Calculated properties

Task: estimate the HISS result for neutral antisite aluminum on the indium sublattice (Al_{In}) in CuInAl₄O₈ (space group F-43m) (56-atom simulation cell).
Answer: calculated electronic gap between occupied and empty levels 2.553 eV

Task: estimate the r2SCAN result for a gold atom occupying a tin lattice site (Au_{Sn}) in NiAs-type SnCu (sublattice concentration 1/16).
Answer: ΔE_sub 0.3 eV

Task: estimate the r2SCAN result for the Hf₂VC₃(110) surface (space group I4/mmm) (4.5 Å thick film).
Answer: calculated VBM–CBM gap 0.0 eV

Task: estimate the WC result for the (11-20) surface of Ba2AuP (space group R-3m) (13.9 Å film) (remark: doubtful: it includes the strain energy of another functional's geometry).
Answer: specific surface energy 0.6 J/m^2

Q: What does r2SCAN give for Ti₃V₂Mo (space group Cmmm) (remark: not the ground state; doubtful)?
A: The ρ is 6.139 g/cm3, the ⟨dNN⟩ is 2.656 angstrom, the a-axis lattice constant is 4.298 angstrom, the b lattice parameter is 13.56 angstrom, the c is 3.169 angstrom and the average bond length from V to its 8 closest atoms is 2.709 angstrom.

Task: estimate the HSE06 result for a lithium atom occupying a titanium lattice site (Li_{Ti}) in titanium trisulphide (space group P2₁/m) (sublattice concentration 1/8).
Answer: calculated maximum gap around the Fermi energy 0.526 eV and calculated electronic gap between occupied and empty levels 0.000 eV
Measurements on undoped TiS3 (P21/m) find an optical gap of 1.0 eV (rounded literature value).

Q: What does optB88-vdW give for fergusonite yttrium orthoniobate (space group C2/c)?
A: The calculated maximum gap around the Fermi energy is 3.575 eV and the calculated electronic gap between occupied and empty levels is 3.575 eV.
Experimentally, it has an optical gap of 4.3 eV (luminescence excitation spectrum).

Task: estimate the PBEsol result for Ti₂TaMn₃ (space group P4/mmm).
Answer: volume per atom 13 Å3/atom

Task: estimate the CHGNet 0.3.0 (machine-learned potential) result for CoRhF6 (space group R-3).
Answer: elastic stiffness constant C44 22.76 GPa, νH 0.202, polycrystalline longitudinal sound velocity 3.160 km s⁻¹, transverse acoustic velocity vT in polycrystalline form 1.932 km s⁻¹ and θD from elastic constants 271.0 K

Task: estimate the r2SCAN0 result for Sc₁₁Ti₂Cu₁₃O₂₆ (space group P-1) (dopants close together) (remark: doubtful: it includes the strain energy of another functional's geometry).
Answer: defect pairing energy (negative when pairing is favourable) -0.073 eV

Task: estimate the HSE12 result for a lead atom occupying a silver lattice site (Pb_{Ag}) (next to 4 Ag, 5 Al and 4 Cu) in Ag₃CuAl₃ (space group I4mm) (sublattice concentration 1/15).
Answer: average DOS within approximately ±0.4 eV of the Fermi level 0.267 states/eV per atom

Q: What does WC give for a neutral lithium vacancy defect (Vac_{Li}) in LiLa₂SbO₆ (space group P2₁/c) (40-atom simulation cell)?
A: The calculated maximum gap around the Fermi energy is 4.153 eV and the calculated electronic gap between occupied and empty levels is 0.000 eV.